DFT results

According to r2SCAN, monoclinic Zr4BN3 in C2/m has a magnetic moment of 0.0 μB per atom.
According to r2SCAN, orthorhombic Mg3Ga2Ge3 in Pnma has a magnetic moment of 0.0 μB per atom.
At the r2SCAN+rVV10 level, Tl2S3 in R-3m shows a magnetic moment of 0.0 μB per atom.
At the r2SCAN level, Fe4Co5Ge in C2/m shows a magnetic moment of 2.1 μB per atom.
At the r2SCAN level, triclinic Ta4Nb3Mo2 in P-1 shows a magnetic moment of 0.0 μB per atom.
According to r2SCAN, orthorhombic Gd3B2N4 in Immm (remark: the magnetic order is undecided) has a magnetic moment of 0.0 μB per atom.
At the HSE06 level, scheelite-type silver pertechnetate shows a magnetic moment of 0.0 μB per atom.
According to r2SCANh, orthorhombic CaAgAsO4 in Cmcm has a magnetic moment of 0.0 μB per atom.
At the r2SCAN level, triclinic Ba24VMo7O48 in P1 (remark: the magnetic order is undecided) shows a magnetic moment of 0.0 μB per atom.
According to r2SCAN, PdW23N48 in C222 has a magnetic moment of 0.0 μB per atom.
At the r2SCAN+rVV10 level, monoclinic Cu2CdSiTe3S in Cm shows a magnetic moment of 0.0 μB per atom.
At the r2SCAN level, Pd2Pt in P-3m1 shows a magnetic moment of 0.4 μB per atom.
According to r2SCAN+rVV10, triclinic LiBeBO3 in P-1 has a magnetic moment of 0.0 μB per atom.
According to r2SCAN, tetragonal La8Ge5Bi in I-4 has a magnetic moment of 0.0 μB per atom.
According to r2SCAN, rhombohedral CaGeF6 in R-3 has a magnetic moment of 0.0 μB per atom.
When Fe2CoSi (F-43m) is measured, the saturation moment per atom is 1.3 μB (polycrystal, 1.8 K, SQUID magnetometry). According to r2SCAN, inverse Heusler Fe2CoSi has a magnetic moment of 1.3 μB per atom.
According to HSE06, tetragonal Ca4As2Se in I-42d has a magnetic moment of 0.0 μB per atom.
According to r2SCAN, orthorhombic Ru5Rh7 in Cmmm has a magnetic moment of 0.0 μB per atom.
According to HSE06, orthorhombic lanthanum gallium oxide in Pnma has a magnetic moment of 0.0 μB per atom.
According to r2SCAN, Li7MnTa8O24 in C2/m has a magnetic moment of 0.0 μB per atom.
At the optB86b-vdW level, 2H-molybdenum sulfoselenide shows a magnetic moment of 0.0 μB per atom.
At the r2SCAN level, tetragonal Pt5TlAs in P4/mmm shows a magnetic moment of 0.0 μB per atom.
At the r2SCAN level, rhombohedral Ca8NiPt7F48 in R-3 shows a magnetic moment of 0.0 μB per atom.
At the r2SCAN+rVV10 level, trigonal GaGeSb in P-3m1 shows a magnetic moment of 0.0 μB per atom.
According to r2SCAN+rVV10, FeGa2F9 in P-3c1 has a magnetic moment of 0.0 μB per atom.
According to PBEsol, L21 CeAu2In (remark: the magnetic order is undecided) has a magnetic moment of 0.1 μB per atom.
According to r2SCAN+rVV10, orthorhombic SbSi4Te5 in Immm has a magnetic moment of 0.0 μB per atom.
According to r2SCAN, orthorhombic Sc2Cu2Si3 in Cmcm has a magnetic moment of 0.0 μB per atom.
At the r2SCAN+rVV10 level, trigonal WAlGe in P3_212 shows a magnetic moment of 0.0 μB per atom.
According to HSEsol, cubic SrGe26Te27 in Fm-3m has a magnetic moment of 0.0 μB per atom.
At the HSE06 level, Ba6ZrO8 in Fm-3m shows a magnetic moment of 0.0 μB per atom.
At the r2SCAN level, Ag2AlBO4 in I-4 shows a magnetic moment of 0.0 μB per atom.